{"compound": "TaNbP2", "space_group": "Imm2", "system": "+1.5% uniaxial strain along [010]", "method": "PBE", "lattice constant a [Å]": 3.315, "lattice constant b [Å]": 3.398, "lattice constant c [Å]": 11.38, "density [g/cm³]": 8.697, "mean distance to the nearest neighbour [Å]": 2.540, "shortest distance from P to its first shell of neighbours [Å]": 2.533}
{"compound": "Cr4AlC3", "space_group": "P63/mmc", "method": "PBE", "lattice constant a [Å]": 2.893, "lattice constant c [Å]": 22.05}
{"compound": "Si2C3", "space_group": "R-3m", "method": "rVV10", "lattice constant a [Å]": 2.792, "lattice constant c [Å]": 45.47, "density [g/cm³]": 2.993, "mean distance to the nearest neighbour [Å]": 1.751}
{"compound": "Pb2SSe", "space_group": "C2/m", "system": "+1% biaxial strain in the (001) plane", "method": "r²SCAN", "lattice constant a [Å]": 14.40, "lattice constant b [Å]": 4.340, "lattice constant c [Å]": 7.374, "density [g/cm³]": 7.681, "mean distance to the nearest neighbour [Å]": 3.027, "shortest distance from S to its first shell of neighbours [Å]": 3.013}
{"compound": "AlB3N3Sb", "space_group": "Pmm2", "method": "PBE+D3(BJ)", "lattice constant a [Å]": 2.627, "lattice constant b [Å]": 6.698, "lattice constant c [Å]": 8.240, "density [g/cm³]": 2.556, "mean distance to the nearest neighbour [Å]": 1.553}
{"compound": "Fe3Co3Pt2", "space_group": "Pmmm", "system": "+1.5% uniaxial strain along [100]", "method": "PBEsol", "lattice constant a [Å]": 3.665, "lattice constant b [Å]": 3.622, "lattice constant c [Å]": 7.303, "density [g/cm³]": 12.58, "mean distance to the nearest neighbour [Å]": 2.550, "shortest distance from Pt to its first shell of neighbours [Å]": 2.560}
{"compound": "TiReSi", "space_group": "P-62m", "system": "+1% uniaxial strain along [0001]", "method": "PBE", "lattice constant a [Å]": 6.795, "lattice constant c [Å]": 3.275, "density [g/cm³]": 9.973, "mean distance to the nearest neighbour [Å]": 2.519, "shortest distance from Ti to its first shell of neighbours [Å]": 2.638, "longest distance from Ti to its first shell of neighbours [Å]": 2.914, "measured": "unstrained TiReSi (P-62m): a = 6.787, c = 3.223 Å"}
{"compound": "Nb3Ni3GeSi2", "space_group": "P-62m", "system": "at 12 GPa", "method": "PBEsol", "lattice constant a [Å]": 6.074, "lattice constant c [Å]": 3.631, "density [g/cm³]": 8.355, "mean distance to the nearest neighbour [Å]": 2.401, "mean distance from the Nb site to its 15 nearest neighbours [Å]": 2.820}
{"compound": "ceria (CeO2)", "space_group": "Fm-3m", "system": "-1% biaxial strain in the (111) plane", "method": "PBEsol", "lattice constant a [Å]": 5.383, "density [g/cm³]": 7.333, "mean distance to the nearest neighbour [Å]": 2.321, "shortest distance from Ce to its first shell of neighbours [Å]": 2.321, "longest distance from Ce to its first shell of neighbours [Å]": 2.360, "strain normal to the (111) plane [%]": 1.142, "measured": "unstrained CeO2 (Fm-3m): a = 5.412 Å (Guinier X-ray powder diffraction), density 7.28 g/cm³"}
{"compound": "NaNO2", "space_group": "Imm2", "method": "PBEsol", "lattice constant a [Å]": 3.548, "lattice constant b [Å]": 5.418, "lattice constant c [Å]": 5.520, "density [g/cm³]": 2.159, "mean distance to the nearest neighbour [Å]": 1.566, "shortest distance from O to its first shell of neighbours [Å]": 1.267, "measured": "a = 3.665, b = 5.358, c = 5.67 Å (diffraction, on the paper's own axes), density 2.17 g/cm³"}
{"compound": "MoWSe4", "space_group": "P-3m1", "system": "-1.2% uniaxial strain along [11-20]", "method": "PBE+D3(BJ)", "lattice constant a [Å]": 3.275, "lattice constant c [Å]": 25.57, "density [g/cm³]": 8.391, "mean distance to the nearest neighbour [Å]": 2.526, "shortest distance from Se to its first shell of neighbours [Å]": 2.522, "longest distance from Se to its first shell of neighbours [Å]": 2.539}
{"compound": "HfTi2O6", "space_group": "C2", "method": "PBEsol", "lattice constant a [Å]": 10.29, "lattice constant b [Å]": 5.730, "lattice constant c [Å]": 6.394, "density [g/cm³]": 3.261, "mean distance to the nearest neighbour [Å]": 1.821, "β of the conventional cell [°]": 90.88}
{"compound": "GaVS4", "space_group": "Cmcm", "system": "+1.6% biaxial strain in the (001) plane", "method": "PBEsol", "lattice constant a [Å]": 6.939, "lattice constant b [Å]": 10.17, "lattice constant c [Å]": 7.047, "density [g/cm³]": 3.323, "mean distance to the nearest neighbour [Å]": 2.185, "shortest distance from V to its first shell of neighbours [Å]": 2.070}
{"compound": "CrSeO3F", "space_group": "P21/c", "method": "PBE+U", "lattice constant a [Å]": 4.988, "lattice constant b [Å]": 5.313, "lattice constant c [Å]": 12.38, "β of the conventional cell [°]": 106.5}
{"compound": "InGaAsSb", "space_group": "P3m1", "system": "-3.6% biaxial strain in the (0001) plane", "method": "PBE", "lattice constant a [Å]": 4.214, "lattice constant c [Å]": 7.403, "density [g/cm³]": 5.561, "mean distance to the nearest neighbour [Å]": 2.614, "shortest distance from As to its first shell of neighbours [Å]": 2.549, "longest distance from As to its first shell of neighbours [Å]": 2.666}
{"compound": "WMoSi4", "space_group": "P2", "system": "+0.8% biaxial strain in the (010) plane", "method": "PBEsol", "lattice constant a [Å]": 6.640, "lattice constant b [Å]": 4.560, "lattice constant c [Å]": 7.991, "density [g/cm³]": 8.074, "mean distance to the nearest neighbour [Å]": 2.572, "shortest distance from Si to its first shell of neighbours [Å]": 2.565}